{"compound": "Li7TaO6", "space_group": "R3", "system": "+1.5% uniaxial strain along [0001]", "method": "PET-MAD-S 1.6 (machine-learned potential)", "V/N [Å³ per atom]": 9}
{"compound": "BaFe2As2", "space_group": "I4/mmm", "system": "under an applied pressure of 20 GPa", "measured": "BaFe2As2 (Fmmm) at ambient pressure: volume 20.28 Å³/atom (100 K, diffraction)", "method": "PET-OMat-S (machine-learned potential)", "V/N [Å³ per atom]": 16}
{"compound": "Li2TaNbO6", "space_group": "R3", "method": "MACE-MPA-0 (machine-learned potential)", "V/N [Å³ per atom]": 11}
{"compound": "L12 Ni3Fe", "space_group": "Pm-3m", "system": "-3% biaxial strain in the (001) plane", "measured": "unstrained Ni3Fe (Pm-3m): volume 11.14 Å³/atom (diffraction)", "method": "r²SCAN", "V/N [Å³ per atom]": 11}
{"compound": "Mn3Co2Ni", "space_group": "Cmmm", "method": "GGA-PBEsol", "V/N [Å³ per atom]": 11}
{"compound": "cubic double perovskite Sr2CrReO6", "system": "(111) biaxial strain, ε = +3%", "method": "CHGNet 0.3.0 (machine-learned potential)", "V/N [Å³ per atom]": 13}
{"compound": "Ru5Co", "space_group": "P-3m1", "system": "(0001) biaxial strain, ε = +1.5%", "method": "GGA-PBE", "V/N [Å³ per atom]": 14}
{"compound": "B2 RuAl", "space_group": "Pm-3m", "measured": "volume 13.39 Å³/atom (diffraction)", "method": "GGA-PBEsol", "V/N [Å³ per atom]": 13}
{"compound": "Ag2AuNbO4", "space_group": "P-6m2", "method": "GGA-PBE", "V/N [Å³ per atom]": 15}
{"compound": "YTaBr7Cl", "space_group": "P1", "method": "LDA", "remark": "doubtful: the cell may not be fully relaxed", "V/N [Å³ per atom]": 28}
{"compound": "HfWSi4", "space_group": "Amm2", "method": "GGA-PBEsol", "V/N [Å³ per atom]": 15}
{"compound": "CoNiGeSi", "space_group": "Pmm2", "method": "PET-OMat-S (machine-learned potential)", "remark": "doubtful: it relaxed to a cell whose proportions differ from the given one's by over 8%", "V/N [Å³ per atom]": 12}
{"compound": "LiRhIn2", "space_group": "Fm-3m", "method": "WC", "V/N [Å³ per atom]": 17}
{"compound": "InGaAsSb", "space_group": "P3m1", "system": "(10-10) biaxial strain, ε = +0.8%", "method": "LDA", "V/N [Å³ per atom]": 28}
{"compound": "rhombohedral BiFeO3", "system": "under uniaxial strain of -3% in the [1-100] direction", "measured": "unstrained BiFeO3 (R3c): volume 12.48 Å³/atom (diffraction)", "method": "CHGNet 0.3.0 (machine-learned potential)", "V/N [Å³ per atom]": 13}
{"compound": "Cs2Ni3TiF12", "space_group": "R-3m", "method": "PBE+U", "V/N [Å³ per atom]": 16}